{"compound": "tetragonal O6 Ra8 Sn1", "space_group": "I4/mmm, tetragonal", "method": "r²SCAN", "magnetic moment [μB per atom]": 0.00}
{"compound": "Sr4PtO6", "space_group": "R-3c", "experiment": "volume = 14.81 Å³/atom (diffraction)", "method": "PBEsol", "average volume per atom [Å3/atom]": 14.5}
{"compound": "triclinic B1 Co7 Cs16 Li16 O32", "space_group": "P1, triclinic", "method": "HSE06", "average volume per atom [Å3/atom]": 16.6}
{"compound": "cubic Al4 Sc1 Ti1", "space_group": "F-43m, cubic", "system": "(110) slab", "method": "r²SCAN", "surface energy [J m⁻²]": 1.52}
{"compound": "orthorhombic Cd1 N2 Si1", "space_group": "Pna2₁, orthorhombic", "system": "(100) slab", "method": "r²SCAN", "remark": "on (100), C next to Cd, H to N", "energy of dissociatively adsorbed CH₄ with adjacent fragments, using the r²SCAN functional [eV]": -0.98}
{"compound": "rhombohedral Ge1 O3 Sn1", "space_group": "R-3, rhombohedral", "method": "the RPA on parting layers (on PBEsol's orbitals, with r²SCAN+rVV10's spacing and relaxation)", "RPA exfoliation energy [meV/Å^2]": 10.6}
{"compound": "triclinic Cu3 O4 Ti1", "space_group": "P-1, triclinic", "method": "r²SCAN+U", "magnetic moment [μB per atom]": 0.00}
{"compound": "orthorhombic Cu2 Ga4 H6 N2 Se7", "space_group": "Imm2, orthorhombic", "system": "(010) slab", "method": "r²SCAN+rVV10", "workfunction [eV]": 1.45}
{"compound": "orthorhombic Ba3 O13 Sn4 Sr2", "space_group": "Cmcm, orthorhombic", "system": "(100) slab", "method": "the study of adsorption in HSE06 (starting from r²SCAN+rVV10's structures)", "E_ads of CO (HSE06) [eV]": -0.45}
{"compound": "trigonal La4 O5 Te1", "space_group": "P-3m1, trigonal", "method": "r²SCAN", "bulk modulus B [GPa]": 104}
{"compound": "monoclinic ordered Lu₆Zr₅Ge₀.₅Si₀.₅O₂₁", "space_group": "Cm, monoclinic", "method": "r²SCAN", "G [GPa]": 31, "elastic modulus [GPa]": 84}
{"compound": "monoclinic Mo1 Pa1 Se16 Ti2 Zr4", "space_group": "C2/m, monoclinic", "method": "r²SCAN+rVV10", "E_form [eV per atom]": -1.36}
{"compound": "monoclinic Ag7 Ba1 F48 Fe1 V7", "space_group": "C2/m, monoclinic", "method": "r²SCAN", "remark": "the magnetic order is undecided", "magnetic moment [μB per atom]": 0.06}
{"compound": "orthorhombic C3 Mn7", "space_group": "Pnma, orthorhombic", "experiment": "density = 7.356 g/cm³ (X-ray)", "method": "r²SCAN", "D_calc [g/cc]": 6.83, "energy above the lowest-energy combination of other phases [meV per atom]": 86, "E_coh per atom [eV per atom]": 4.54, "N(E_F) [per eV per atom]": 0.51}
{"compound": "WIr2", "space_group": "P21/m", "method": "r²SCAN", "spin polarization of the current (negative for minority spin) [%]": 0.00, "minimum plasma energy ħω_p over all directions [eV]": 2.31, "largest principal value of the plasma frequency tensor [eV]": 2.81, "product of bulk resistivity and electron mean free path [10⁻¹⁶ Ω m²]": 26.9, "minimum ρλ over the transport axes [10⁻¹⁶ Ω m²]": 24.0, "resistivity × electron MFP, worst axis [10⁻¹⁶ Ω m²]": 29.4}
{"compound": "hexagonal N1 Sc1 Ta1", "space_group": "P6₃mc, hexagonal", "method": "r²SCAN", "average volume per atom [Å3/atom]": 14.2}
{"compound": "orthorhombic La1 Ru2 Th1", "space_group": "Pmmn, orthorhombic", "method": "r²SCAN", "G [GPa]": 23, "elastic modulus [GPa]": 62}
{"compound": "Lu5Si4", "space_group": "Pnma", "method": "r²SCAN", "average volume per atom [Å3/atom]": 21.1}
{"compound": "trigonal C1 Hf1 N2 Ti2", "space_group": "P3m1, trigonal", "method": "r²SCAN", "E_form [eV per atom]": -1.63}
{"compound": "MgRh3Be", "space_group": "Pm-3m", "method": "r²SCAN+rVV10", "bulk modulus B [GPa]": 159}
{"compound": "orthorhombic Se3 Y2", "space_group": "Immm, orthorhombic", "experiment": "Se3 Y2 (Fddd): density = 5.13 g/cm³", "method": "r²SCAN", "D_calc [g/cc]": 4.69, "energy above the lowest-energy combination of other phases [meV per atom]": 12, "E_coh per atom [eV per atom]": 5.36}
{"compound": "orthorhombic perovskite CaCrO₃", "experiment": "ordered moment = 1.2 μB (perovskite, for Cr, quoted experimental value)", "method": "r²SCAN+U", "max. atomic moment [μ_B]": 1.63, "magnetization [T]": 0.00, "energy of the lowest non-ferromagnetic order relative to the ferromagnetic state [meV per magnetic atom]": -27}
{"compound": "rhombohedral Al3 Co1 Ru3 V1", "space_group": "R-3m, rhombohedral", "method": "r²SCAN", "magnetic moment [μB per atom]": 0.00}
{"compound": "rhombohedral Ga2 In3 O8 Rb1", "space_group": "R-3m, rhombohedral", "method": "r²SCAN", "average volume per atom [Å3/atom]": 12.6}